Simulation summary

When vacancy-ordered double perovskite cesium hexachloroplatinate(IV) (P = 1 GPa) is calculated with HSE06@PBE, the calculated band gap is 3.25 eV. When Cs2PtCl6 (Fm-3m) at ambient pressure is measured, the optical gap is 2.16 eV (powder). When In2S3 [Imm2] (-1% uniaxial strain along [100]) is calculated with HSE12, the calculated band gap is 2.21 eV. Experiment gives unstrained In2S3 (I41/amd) a band gap of 2.1 eV. When Al₃BN₃P [P3m1, #156] (using the Ga₃BN₃P cell parameters) is calculated with r2SCAN, the calculated band gap is 1.51 eV. When CaAl₂Te₄ [I422, #97] (using the SrAl₂Te₄ cell parameters) is calculated with PBEsol, the calculated band gap is 1.20 eV.